Simulation summary

HgSnGaF6 in P3, No. 143 by rev-vdW-DF2 => electronic DOS in a window of about ±0.2 eV centered on the Fermi energy 0.355 states/eV per atom
VW in R-3m, No. 166 by HSE => electronic DOS in a window of about ±0.2 eV centered on the Fermi energy 0.739 states/eV per atom, average electron speed at the Fermi level 6.412 10⁵ m/s, ΔE (vs. Cmmm phase) 380.2 meV per atom
HfTaSnTe6 in P3m1, No. 156, ε = +3% along [11-20], all other strain components zero by HSE06+D3(BJ) => electronic DOS in a window of about ±0.2 eV centered on the Fermi energy 0.246 states/eV per atom
La2Pt3Hg3 in Amm2, No. 38, -2.4% (001) biaxial strain, out-of-plane dimension fixed by DFT-LDA => electronic DOS in a window of about ±0.2 eV centered on the Fermi energy 0.504 states/eV per atom
TaW2S4Se2 in P3m1, No. 156, (0001) biaxial strain, ε = +2.25% by HSE06+D3(BJ) => electronic DOS in a window of about ±0.2 eV centered on the Fermi energy 0.173 states/eV per atom
BaLa2Hg4 in Immm, No. 71, at the lattice parameters of BaSr2Hg4 by GGA-PBEsol => electronic DOS in a window of about ±0.2 eV centered on the Fermi energy 1.139 states/eV per atom
Cu5Sn in R32, No. 155, +2.25% shear deformation between [1-100] and [0001] by optB88-vdW => electronic DOS in a window of about ±0.2 eV centered on the Fermi energy 0.279 states/eV per atom
Sc5Sb4Se in I4/m, on the lattice of Sc5As4Se by SOGGA => electronic DOS in a window of about ±0.2 eV centered on the Fermi energy 0.254 states/eV per atom
Sc4AsS3 in I4/mmm, No. 139 by GGA-PBEsol => electronic DOS in a window of about ±0.2 eV centered on the Fermi energy 0.461 states/eV per atom
Cs2PF6 in Fm-3m, No. 225 by r²SCAN (remark: doubtful: the average over energy may be far from the value at the Fermi level itself, and can even change the other way) => electronic DOS in a window of about ±0.2 eV centered on the Fermi energy 0.468 states/eV per atom
HfIr5Al4 in P4/mmm, +2.25% uniaxial strain along [001], other dimensions held by HSE => electronic DOS in a window of about ±0.2 eV centered on the Fermi energy 0.121 states/eV per atom
Sc4RuCo in I422, at 6 GPa by AM05 => electronic DOS in a window of about ±0.2 eV centered on the Fermi energy 1.026 states/eV per atom
Pd7Cu in Fm-3m, No. 225 by WC => electronic DOS in a window of about ±0.2 eV centered on the Fermi energy 1.624 states/eV per atom
half-Heusler NiMnSb, (001) biaxial strain, ε = +0.75% by GGA-PBEsol => electronic DOS in a window of about ±0.2 eV centered on the Fermi energy 0.246 states/eV per atom, average electron speed at the Fermi level 8.135 10⁵ m/s, spin polarisation near the Fermi level 94.91 %, maximum spin magnetic moment on a single atom 3.623 Bohr magnetons, strain energy per atom 1.040 meV per atom, average in-plane stress (tensile positive) 1.392 GPa; vs lab value: unstrained NiMnSb (F-43m): ordered moment = 3.85 μB (for Mn, XMCD sum rules)
AuAg2Sn4 in C2/m by WC => electronic DOS in a window of about ±0.2 eV centered on the Fermi energy 0.389 states/eV per atom
ordered Ta0.8Nb0.2Mo in P4/mmm, No. 123 by r²SCAN => electronic DOS in a window of about ±0.2 eV centered on the Fermi energy 0.652 states/eV per atom
W3Au in Pm-3n, No. 223, +1.6% axial strain in the [111] direction by r²SCAN (remark: doubtful) => electronic DOS in a window of about ±0.2 eV centered on the Fermi energy 0.592 states/eV per atom
Co2Fe3Ni2 in R3m, on the lattice of Co2Pd3Ni2 by GGA-PBEsol => electronic DOS in a window of about ±0.2 eV centered on the Fermi energy 1.294 states/eV per atom, spin polarisation near the Fermi level -73.75 %, maximum spin magnetic moment on a single atom 2.757 Bohr magnetons
ScPtCo2 in P4/mmm, No. 123 by r²SCAN+SOC => electronic DOS in a window of about ±0.2 eV centered on the Fermi energy 0.478 states/eV per atom, maximum spin magnetic moment on a single atom 1.660 Bohr magnetons, magnitude of the largest atomic orbital magnetic moment 0.056 Bohr magnetons
FeCoNi4 in C2/m, No. 12, at the lattice parameters of FePdNi4 by GGA-PBEsol => electronic DOS in a window of about ±0.2 eV centered on the Fermi energy 0.991 states/eV per atom, spin polarisation near the Fermi level -65.96 %, maximum spin magnetic moment on a single atom 2.775 Bohr magnetons
CoAuSn2 in P-3m1, No. 164 by rSCAN => electronic DOS in a window of about ±0.2 eV centered on the Fermi energy 0.522 states/eV per atom, average electron speed at the Fermi level 6.723 10⁵ m/s
GePtS2Te2 in P-3m1 by BEEF-vdW => electronic DOS in a window of about ±0.2 eV centered on the Fermi energy 0.648 states/eV per atom
AgSmS2 in R-3m, No. 166 by GGA-PBEsol => electronic DOS in a window of about ±0.2 eV centered on the Fermi energy 2.316 states/eV per atom, average electron speed at the Fermi level 0.551 10⁵ m/s, spin polarisation near the Fermi level 98.89 %, arithmetic mean of the Voigt and Reuss shear moduli 17.44 GPa, Young's modulus E in the Hill approximation 48.40 GPa, c11 121.9 GPa
3R-CaGe2 by PBEsol+D3 => electronic DOS in a window of about ±0.2 eV centered on the Fermi energy 0.198 states/eV per atom, average electron speed at the Fermi level 4.526 10⁵ m/s
WTi2Se6 in P-31m, No. 162 by GGA-PBEsol => electronic DOS in a window of about ±0.2 eV centered on the Fermi energy 0.596 states/eV per atom, spin polarisation near the Fermi level -10.85 %, maximum spin magnetic moment on a single atom 0.753 Bohr magnetons
Ag2Tl in Cmcm, No. 63 by r²SCAN => electronic DOS in a window of about ±0.2 eV centered on the Fermi energy 0.266 states/eV per atom
Ag2Cu4Pt in Imm2, No. 44, +3.6% axial strain in the [100] direction by r²SCAN => electronic DOS in a window of about ±0.2 eV centered on the Fermi energy 0.297 states/eV per atom, strain energy per atom 4.048 meV per atom, stress along the uniaxial loading direction (positive for tension) 1.902 GPa
YFe2Sn2 in I4/mmm, No. 139, at the lattice parameters of YPd2Sn2 by GGA-PBEsol => electronic DOS in a window of about ±0.2 eV centered on the Fermi energy 1.291 states/eV per atom, spin polarisation near the Fermi level -64.22 %, maximum spin magnetic moment on a single atom 2.382 Bohr magnetons
RhNi2Cu2Al5 in P4mm, No. 99, (001) biaxial strain, ε = +0.5% by GGA-PBEsol => electronic DOS in a window of about ±0.2 eV centered on the Fermi energy 0.359 states/eV per atom, average in-plane stress (tensile positive) 0.866 GPa
Rh3CuAl4 in P4/mmm, No. 123 by r²SCAN => electronic DOS in a window of about ±0.2 eV centered on the Fermi energy 0.214 states/eV per atom, arithmetic mean of the Voigt and Reuss shear moduli 104.8 GPa, Young's modulus E in the Hill approximation 265.9 GPa, c11 319.8 GPa, c12 127.4 GPa, c13 137.3 GPa
LuHgPb in P6_3/mmc, No. 194 by HSE => electronic DOS in a window of about ±0.2 eV centered on the Fermi energy 0.373 states/eV per atom
BaZnCdGa2 in Imm2, No. 44, at the lattice parameters of BaZnInGa2 by r²SCAN+SOC => electronic DOS in a window of about ±0.2 eV centered on the Fermi energy 0.392 states/eV per atom